First-principles data

β′-NbRu, -1.2% uniaxial strain along [110] | PET-OMat-S (machine-learned potential) | volume 16.1 Å³ per atom [experiment: unstrained NbRu (P4/mmm): volume 15.21 Å³/atom (diffraction)]
BaSnGe₃O₉ in P6̄c2, No. 188, at 4 GPa | HSE06@PBE | calculated band-gap energy 5.03 eV